Computed values

According to r2SCAN with the RPA's correction, a neutral missing N atom in Ti2YN2 (Immm) has a V_N formation energy (RPA-corrected) of 4.29 eV.

At the r2SCAN+rVV10 level, half-Heusler MgPdSb (F-43m) shows an E_form of -0.7 eV/atom.

According to HSE06 with spin-orbit coupling where it matters, at 300 K, rock salt calcium telluride has a m*_DOS,h (HSE06) of 0.67 m_0.

At the r2SCAN+rVV10 level, CCPS (C2) shows a volume per atom of 19 Å³ per atom. As measured, CuCrP2S6 (Pc) has a volume of 19.53 Å³/atom (diffraction).

According to r2SCAN, Ag16Cu8ReP7Se32 (P1) has a G of 15 GPa and an E of 39 GPa.

At the r2SCAN level, layered perovskite TiLaNaO4 shows a G of 55.2 GPa and an E of 144 GPa.

According to r2SCAN, NaNi2Se2 (P-3m1) (no spin) has a G of 26.5 GPa and an E of 69.1 GPa.

At the r2SCAN level, a (110)-oriented surface of Heusler SnFeCo2 (Fm-3m) shows an E_vac − E_F of 4.6 eV.

According to r2SCAN+rVV10, a (010)-oriented surface of AgCu2Y2 (Cmmm) has an E_vac − E_F of 3.8 eV.

At the HSE06, as a correction to r2SCAN+rVV10 level, a (100)-oriented surface of BeZn2O3 (Imm2) shows a HSE06 ionization potential of 6.90 eV and a hybrid-functional (HSE06) electron affinity at the most stable facet of 3.31 eV.

At the r2SCAN level, Au4Pd4Hf (I4/mmm) shows a net spin moment of 0.0 Bohr magnetons per atom.

At the r2SCAN+rVV10 level, a (001)-oriented surface of rubidium carbonate (P21/c) shows a specific surface energy of 0.3 J/m2.

At the r2SCAN level, a (0001)-oriented surface of GaSmCa (P63/mmc) shows a specific surface energy of 0.9 J/m2.

According to r2SCAN, a (0001)-oriented surface of Hf4C3 (R-3m) has an E_vac − E_F of 4.8 eV.

At the r2SCAN level, interstitial Ag in Hf3Al3C5 (P63/mmc) (remark: with a doubt in its output) shows a binding energy (BE) of one additional Ag atom of -6.83 eV.

At the r2SCAN level, gamma-tellurium dioxide (P212121) shows a calculated band gap of 3.5 eV. In experiments on TeO2 (P41212), the band gap is 3.58 eV (powder, 295 K, diffuse reflectance).

According to r2SCAN+rVV10, Sc3S2 (P63mc) has a net spin moment of 0.2 Bohr magnetons per atom.

At the r2SCAN+rVV10 level, a (11-1)-oriented surface of InHg2AgS4 (Cm) shows a semilocal EA of 5.40 eV and an IE (semilocal DFT) of 5.48 eV.

At the r2SCAN+U level, a (001)-oriented surface of Ti2Fe4O9 (P-1) (on: anion) shows a H adsorption energy at an anion site of -0.73 eV.

According to HSE06, Mo3Se4 (R-3) has a calculated band gap of 0.0 eV. In the lab, it shows a band gap of 0 eV (Chevrel phase, a metal, no gap).

According to HSE06, Cu2In2SeS3 (C2) has an E_form of -0.6 eV/atom.

At the r2SCAN level, IrLaGe3 (I4mm) shows an E_form of -0.8 eV/atom.

At the an optimally tuned hybrid with spin-orbit coupling level, BeMgTe2 (I-42d) shows a calculated band gap of 3.2 eV.

At the r2SCAN level, GaPt3Y4 (Pmm2) shows a G of 32 GPa and an E of 87 GPa.